With PET-MAD-S 1.6 (machine-learned potential), we obtain for SnGeSi4 (P3m1) a volume of 23 Å³ per atom.
Calculations on akimotoite (MgSiO3) with PBE yield an electron effective mass of 0.38 electron masses.
Calculations on H4AlNF4 (I4/mcm) with PBE0 yield a calculated smallest direct gap of 9.607 eV.
Calculations on V6SiAs (Pm-3) (-1.5% uniaxial strain along [001]) with PET-OMAD-S (machine-learned potential) yield an energy relative to the unstrained cell of 2.409 meV/atom and a uniaxial stress, positive in tension of -4.148 GPa.
With PET-MAD-S 1.6 (machine-learned potential), we obtain for Ga3P2As (Imm2) a formation energy of -0.5 eV per atom.
Experimentally, unstrained Co6ZrGe6 (P6/mmm) has a volume of 13.32 Å³/atom (diffraction). With PBE, we obtain for Co6ZrGe6 (#191) (biaxial ε_∥ = +3%, (0001) plane) a volume of 14 Å³ per atom.
With LDA, we obtain for a two-dimensional structure of As2Se3 (uniaxial Δa/a_0 = -2.4%, with a the shortest lattice vector) an energy relative to the unstrained cell of 4.569 meV/atom and a uniaxial stress, positive in tension of -1.700 N/m.
With PBE, we obtain for Sr2FeOsO6 (P4/mmm) a magnetic moment of 0.5 μB per atom.